Computed values

According to DFT-PBEsol, P substituting for C in Ta3Nb3C2B4 (P-3m1) (1 in 6) has an electronic DOS in a window of about ±0.4 eV centered on the Fermi energy of 0.303 states/eV per atom.
At the WC level, a neutral Li vacancy (V_Li) (site 1 of 3) in layered MnLi2O3 (36-atom cell, from the pure elements) (remark: doubtful: it includes the strain energy of another functional's geometry) shows an E_f of 4.41 eV.
According to MACE-MPA-0 (machine-learned potential), a neutral In-on-Ni antisite defect (In_Ni) in In3Ni2 (P-3m1) (30-atom cell, Ni-rich) has an E_f of 2.06 eV.
At the HSE06@PBE level, the (100) face of PdCs2I6 (I4/mmm) (8.9 Å film) shows a calculated E_g of 1.65 eV.
At the DFT (r2SCAN) level, CrB-type CaSi shows an electronic DOS in a window of about ±0.2 eV centered on the Fermi energy of 0.381 states/eV per atom.
At the DFT-PBEsol level, P substituting for S (P_S) in a sheet of MoS2 (4.17% P) shows a net spin magnetisation per cell of 1 μB and a maximum site-projected spin moment of 0.138 μB.
At the DFT-PBEsol level, Sn2Si6GeC7 (Imm2) shows an electronic DOS in a window of about ±0.4 eV centered on the Fermi energy of 0.106 states/eV per atom.
According to DFT-PBEsol, a neutral Ba vacancy in BaAuInAs2 (P3m1) (30-atom cell) (remark: doubtful) has a net spin magnetisation per cell of 0.153 μB and a maximum site-projected spin moment of 0.014 μB.
According to PBE+D3(BJ), a 2D form of Sn3SSe5 (remark: doubtful) has a VBM depth below vacuum of 5.92 eV.
According to r2SCAN+D4, the (11-20) face of Al2NP (P3m1) (12.2 Å film) (remark: doubtful: it includes the strain energy of another functional's geometry) has a surface energy γ of 0.38 J/m2.
According to DFT (r2SCAN), AlGaO3 (R-3) has a calculated largest eigenvalue gap in the neighborhood of the Fermi level of 4.873 eV and a calculated highest occupied to lowest unoccupied eigenvalue gap of 4.873 eV. When AlGaO3 (alloy, R-3c) is measured, the band gap is 6.45 eV (film, XPS energy-loss onset).
At the PW91 level, AlTi (P-6m2) shows an electronic DOS in a window of about ±0.4 eV centered on the Fermi energy of 1.099 states/eV per atom.
According to DFT (r2SCAN), the (10-10) face of NbTa2C3 (P-3m1) (5.5 Å film) has an electronic DOS in a window of about ±0.2 eV centered on the Fermi energy of 0.299 states/eV per atom.
At the PET-OMat-S (machine-learned potential) level, a neutral Al-on-In antisite defect (Al_In) in AlInO3 (C2/m) (30-atom cell, from the pure elements) shows an E_f of -3.02 eV.
According to MACE-MPA-0+D3(BJ) (machine-learned potential), Ga3AlSbAs3 (R3m) has a longitudinal sound velocity v_l (polycrystalline) of 4.635 km s⁻¹, a polycrystalline transverse sound velocity of 2.471 km s⁻¹ and a Debye temperature from elastic constants of 284.3 K.
At the DFT-PBEsol level, Hf substituting for Nb (Hf_Nb) in NbTa2C2Si (I4mm) (1 in 5) (remark: doubtful: it includes the strain energy of another functional's geometry) shows a substitutional energy of -0.38 eV.